First-principles data

compound	space group	case	functional	remark	cell volume per atom [Å³ per atom]	measured
Y3BiO4Se2	Amm2	-	GGA-PBEsol	-	17.4	-
Au3In4Sn2	P-3m1	+2.25% [0001] uniaxial strain	GGA-PBEsol	-	23.9	-
YGa3N4	Cmmm	-	GGA-PBE	-	11.1	-
Bi2Te3	R-3m	under biaxial strain of +1% in the (0001) plane	GFN1-xTB (tight binding)	-	30.4	unstrained Bi2Te3 (R-3m): volume = 33.95 Å³/atom (diffraction)
LaLuO3	P3m1	-	GGA-PBEsol	-	14.3	-
S	P3221	at a pressure of 3 GPa	PET-OMat-S+D3(BJ) (machine-learned potential)	-	19.7	S (Fddd) at ambient pressure: volume = 25.52 Å³/atom (diffraction)
InGa5P3As3	Pm	-	MACE-MPA-0 (machine-learned potential)	-	23.2	-
MgInAlO4	R3m	at a pressure of 6 GPa	PBE+D4	-	10.9	-
Pt3Se4S2	R3	under biaxial strain of +2% in the (0001) plane	PBE+D3(BJ)	-	19.2	-
orthorhombic LaTaO4	-	-	PET-OMAD-S+D3(BJ) (machine-learned potential)	-	13.8	volume = 13.72 Å³/atom (diffraction)
KNiF3	I4/mcm	-	MACE-MPA-0 (machine-learned potential)	not the ground state	13.5	-
Pt3Ag5	Pm	-	EAM (force field)	-	16.0	-
CsRb2Fe2F9	P63/mmc	-	PBE+U	-	18.3	-
HfZrO4	Pmmn	+0.8% biaxial strain in the (001) plane	MACE-MPA-0 (machine-learned potential)	-	11.7	-
Ga2TiO5	C2/c	-0.8% [010] uniaxial strain	optB88-vdW	-	10.5	-
GaAl2PAs2	I-4m2	-	r²SCAN	-	22.0	-